DFT results

InAlN2 (space group I-42d) / HSE06 / theoretical least direct gap: 2.58 eV / density: 5.58 g/cm³ / energy above competing phases: 76 meV/atom [experimental value: Al0.5In0.5N (alloy, wurtzite, P63mc): optical gap = 2.56 eV (film, sputtered on sapphire, degenerate n-type 10^20-10^21 cm-3, Burstein-Moss shifted)]
Y3Ni3C2 (space group P-4m2) / r²SCAN / magnetic moment: 0.0 μB/atom
Tl$_2$PbSiTe$_4$ (space group I-42m, tetragonal) / HSE06 / theoretical least direct gap: 1.18 eV
Li$_4$Mg$_2$GaAl (space group P-4m2, tetragonal) / PBEsol, at 300 K with vibrations / volume at 300 K with vibrations by PBEsol: 17.93 Å³ per atom
ThC$_3$ (space group R-3m, rhombohedral) / r²SCAN / magnetic moment: 0.0 μB/atom
ZrO2 (space group Pnma) / r²SCAN / density: 5.71 g/cm³ / energy above competing phases: 27 meV/atom / cohesive energy: 7.51 eV/atom [experimental value: ZrO2 (monoclinic, P21/c): cohesive energy = 7.63 eV per atom (atomization enthalpy at 298 K, thermochemical cycle); ZrO2 (α, P21/c): density = 5.68 g/cm³]
β-Li2TiO3 (space group C2/c) / r2SCAN+rVV10 / density: 3.49 g/cm³ / energy above competing phases: -62 meV/atom / cohesive energy: 5.70 eV/atom [experimental value: density = 3.412 g/cm³ (β, ceramic, biphasic sample, nominal 50 mol% Li2TiO3 in Li4SiO4, XRD Rietveld refinement)]
Mo$_3$Mn (space group Pm-3n, cubic) / r²SCAN / density: 9.49 g/cm³ / energy above competing phases: 64 meV/atom / cohesive energy: 4.97 eV/atom / states at Fermi level: 0.91 per eV per atom
B1 magnesia / r2SCAN, of the electrons alone, at long wavelengths / refractive index: 1.731 / birefringence: 0.000 [experimental value: refractive index = 1.71 (at 2000 nm)]
Pb$_2$ThSi$_2$O$_8$ (space group R-3m, rhombohedral) / r2SCAN+rVV10 (remark: without LO-TO splitting) / highest zone-center phonon: 956 cm-1
NaZnGe (space group P4/nmm, tetragonal) / PBEsol / formation energy: -0.1 eV/atom
argentous oxide (space group P4$_2$/mnm, tetragonal) / r²SCAN / formation energy: 0.0 eV/atom [experimental value: Ag2O (Pn-3m): formation enthalpy = -31 kJ/mol (298 K, Kubaschewski thermochemical tables)]
Pd$_5$InSe (space group P4/mmm, tetragonal) / phonons alone in r2SCAN, at 300 K / mean free path of electrons at 300 K in r2SCAN: 7.9 nm
SrNiF$_6$ (space group R-3m, rhombohedral) / r2SCAN+U / volume: 12 Å³/atom [experimental value: volume = 12.02 Å³/atom (diffraction)]
tritin tetraoxide (space group P2$_1$/c, monoclinic) / HISS / theoretical band gap by HISS: 2.93 eV / theoretical excess of the least direct gap over the band gap by HISS: 0.06 eV [experimental value: Sn3O4 (P21/c): band gap = 2.61 eV (nanostructure, diffuse reflectance)]
NbOBr2 (space group Imm2) / r2SCAN+D4 / density: 4.51 g/cm³ / energy above competing phases: 9 meV/atom
MoGaB (space group I4$_1$/amd, tetragonal) / PBEsol, at 300 K with vibrations / volume at 300 K with vibrations by PBEsol: 11.59 Å³ per atom
RbCaI$_3$ (space group Pnma, orthorhombic) / r²SCAN / share of the lattice thermal conductivity that is tunnelling between modes at 300 K by the Boltzmann equation in r2SCAN: 31 % / ratio of the best direction's lattice thermal conductivity to the worst's at 300 K by the Boltzmann equation in r2SCAN: 2.73 / share of the heat-carrying phonons' scattering that is by four-phonon collisions at 300 K by the Boltzmann equation in r2SCAN: 24 %
thallium indium selenide (space group Fd-3m, cubic) / r2SCAN+rVV10 / formation energy: -0.6 eV/atom
Cs3AlF6 (space group Fm-3m) / HSE06 / theoretical least direct gap: 8.43 eV / density: 4.41 g/cm³ / energy above competing phases: 6 meV/atom
Lu$_2$H$_5$ (space group R-3m, rhombohedral) / r2SCAN+rVV10 / least plasma energy over polarisations: 3.34 eV / share of sunlight that a flat surface absorbs: 59 % / plasmonic quality −ε1/ε2 at 633 nm: 0.00 / reflectance at 633 nm: 37 % / share of daylight that a film 10 nm thick passes: 40 %
Li$_3$LuF$_6$ (space group C2/m, monoclinic) / r2SCAN+rVV10 / magnetic moment: 0.0 μB/atom
IrAl$_3$ (space group P6$_3$/mmc, hexagonal) / r²SCAN / resistivity at 300 K: 26 μΩ cm
SrO (space group P63/mmc) / r2SCAN+rVV10 / volume: 17 Å³/atom [experimental value: SrO (Fm-3m): volume = 17.18 Å³/atom (diffraction)]